At the r²SCAN level, MoSiC2 (P3m1) (+1% biaxial strain in the (10-10) plane) shows a lattice constant c of 5.599 Å, a density of 5.220 g/cm³, a mean distance to the nearest neighbour of 1.937 Å, a shortest distance from Si to its first shell of neighbours of 1.882 Å, a longest distance from Si to its first shell of neighbours of 1.953 Å and a strain normal to the (10-10) plane of -0.668 %. At the GGA-PBE level, Pb$_2$SnTiO$_6$ (I4/m) (+1% (100) biaxial strain) shows a lattice constant c of 8.246 Å, a density of 8.407 g/cm³, a mean distance to the nearest neighbour of 2.133 Å, a shortest distance from Sn to its first shell of neighbours of 2.087 Å, a longest distance from Sn to its first shell of neighbours of 2.112 Å and a strain normal to the (100) plane of -0.859 %. According to PBE+D3(BJ), BiSbSe$_2$Te (R3m) (+1% axial strain in the [1$\bar{1}$00] direction) has a lattice constant c of 28.70 Å, a density of 7.081 g/cm³, a mean distance to the nearest neighbour of 2.940 Å, a shortest distance from Sb to its first shell of neighbours of 2.833 Å, a longest distance from Sb to its first shell of neighbours of 2.984 Å and a mean transverse strain of -0.328 %. As measured, unstrained BiSbSe2Te (R3m) has a = 4.16, c = 29.41 Å (powder XRD of crushed crystals). At the GGA-PBEsol level, WSO$_6$ (P4mm) (remark: doubtful) shows a lattice constant c of 4.072 Å. According to GGA-PBEsol, ilmenite CdSnO3 (R-3) (+1% biaxial strain in the (10-10) plane) has a lattice constant c of 15.14 Å, a density of 7.021 g/cm³, a mean distance to the nearest neighbour of 2.098 Å, a shortest distance from O to its first shell of neighbours of 2.062 Å, a longest distance from O to its first shell of neighbours of 2.245 Å and a strain normal to the (10-10) plane of -0.903 %. As measured, unstrained CdSnO3 (ilmenite, R-3) has a = 5.453, c = 14.96 Å (298 K). As measured, unstrained CdSnO3 (perovskite type, Pnma) has a density of 7.615 g/cm³ (X-ray cell volume). According to GGA-PBEsol, Fe$_6$PtNi (P4/mmm) (-1.5% axial strain in the [100] direction) has a lattice constant c of 6.328 Å, a density of 10.38 g/cm³, a mean distance to the nearest neighbour of 2.465 Å, a shortest distance from Pt to its first shell of neighbours of 2.547 Å, a longest distance from Pt to its first shell of neighbours of 3.164 Å and a mean transverse strain of 0.652 %. At the GGA-PBEsol level, FeCo$_7$ (P4/mmm) (-1.5% axial strain in the [100] direction) shows a lattice constant c of 7.011 Å, a density of 9.288 g/cm³, a mean distance to the nearest neighbour of 2.434 Å, a shortest distance from Fe to its first shell of neighbours of 2.444 Å, a longest distance from Fe to its first shell of neighbours of 2.493 Å and a mean transverse strain of 0.597 %. At the GGA-PBE level, SrCaRu$_2$O$_6$ (I$\bar{4}$2m) (-3% axial strain in the [100] direction) shows a lattice constant c of 8.055 Å, a density of 5.918 g/cm³, a mean distance to the nearest neighbour of 2.090 Å, a shortest distance from Sr to its first shell of neighbours of 2.560 Å, a longest distance from Sr to its first shell of neighbours of 2.783 Å and a mean transverse strain of 0.983 %.